In the lab, MgTa2O6 (P42/mnm) shows a volume of 11.38 Å³/atom (diffraction). According to PBEsol, MgTa2O6 (space group P42/mnm) has a volume of 11.4 Å^3/atom.
At the LDA level, Li2N2S3O3 (space group C2) (+2% uniaxial strain along [100]) (remark: doubtful) shows a longest Li bond length in the first coordination shell of 2.252 Å.
According to BLYP, B2 CoAl (at 5 GPa) (remark: doubtful) has a ⟨vF⟩ of 2.799 10⁵ m/s.
At the HSE06 level, SrTi2SnO6 (space group P4/mmm) shows a calculated bandgap energy of 2.54 eV.
At the LDA level, a sheet of ZrSSe (on the lattice of SnSSe) shows an EA of 5.41 eV.
At the BLYP+D3(BJ) level, Ga5AlN6 (space group Cm) (at 5 GPa) shows a calculated bandgap energy of 2.42 eV.
At the MACE-MPA-0 (machine-learned potential) level, Pb3C2Ge (space group C222_1) shows a ΔEf of 1.09 eV/atom.
At the GFN1-xTB (tight binding) level, HfSi3C4 (space group P-4m2) (remark: doubtful: the cell is unstable against strain in DFT) shows a Hill shear modulus of 53.72 GPa, a VRH Young's modulus of 145.5 GPa, a C11 of 335.0 GPa, a C12 of 59.70 GPa, a C13 of 118.5 GPa and a C33 of 238.9 GPa.
According to PBEsol, Al3As2Sb (space group P3m1) has a volume of 25.0 Å^3/atom.
Experimentally, Na6Sn2S7 (C2/c) has a = 9.395, b = 10.719, c = 15.671 Å (structure determination, on the paper's own axes). At the PBE level, Na6Sn2S7 (space group C2/c) (-0.75% biaxial strain in the (100) plane) shows a cell length a of 9.682 Å, a lattice constant b of 10.76 Å, a lattice parameter c of 15.27 Å, a density ρ of 2.592 g/cm^3, an average nearest-neighbor distance ⟨dNN⟩ of 2.588 Å and a min. Sn–1NN distance of 2.388 Å.
Experimentally, unstrained NiSe (P63/mmc) has a volume of 15.51 Å³/atom (diffraction). At the PBEsol level, NiSe (space group P4_2/mmc) (+1.5% uniaxial strain along [001]) shows a volume of 18.1 Å^3/atom.
According to PET-OMat-S+D3(BJ) (machine-learned potential), Mo4SSe7 (space group Cm) (-0.8% uniaxial strain along [010]) has a volume of 19.4 Å^3/atom.
According to LDA, cubic Rb3Bi (on the lattice of Cs3Bi) (remark: doubtful) has a density of electronic states g(E) within roughly 0.2 eV on either side of the Fermi level of 0.036 states/eV per atom.
At the revPBE level, VCo3N (space group Pm-3m) (remark: doubtful: it includes the strain energy of another functional's geometry) shows a ΔEf of 0.05 eV/atom.
At the r2SCAN+D3(BJ) level, Zr3TaTe8 (space group P2/m) shows a mean bond length between the Te site and its 3 nearest neighbours of 2.873 Å.
According to PET-OMAD-S+D3(BJ) (machine-learned potential), GeSi2O6 (space group C222) (+1.5% uniaxial strain along [001]) has an E_strain of 0.753 meV atom⁻¹ and a tension-positive uniaxial stress of 1.123 GPa.
According to PBEsol, Mg3Zn3S5Se (space group P3m1) (remark: doubtful: the gap is so narrow that the bands may be inverted) has an effective mass of electrons of 0.27 m0.
At the r2SCAN level, HInO2 (space group Pmn21) (remark: without LO-TO splitting) shows a highest-frequency Γ mode without LO–TO splitting of 2665 cm-1.
According to PBE, PtCdPb (space group P4/nmm) (remark: doubtful) has an E − E(F-43m ordering) of 46.66 meV atom⁻¹.
According to SevenNet-l3i5 (machine-learned potential), GeBi2Se2Te2 (space group I-4m2) has a lowest ω_opt(Γ) (< 0 if imaginary) of -102.4 cm-1.
According to PBEsol, AgAsO2 (space group P4mm) (at 1.5 GPa) has a calculated bandgap energy of 0.00 eV.
According to PBE, Ga3NPAs (space group P3m1) has a density of electronic states g(E) within roughly 0.2 eV on either side of the Fermi level of 0.097 states/eV per atom.
According to LDA, Zr2FeSe2S2 (space group Cm) (+1% biaxial strain in the (001) plane) has a magnetization M of 0.29 μ_B/atom.
At the WC level, NbMnSi (space group P-62m) shows a magnetization M of 0.25 μ_B/atom.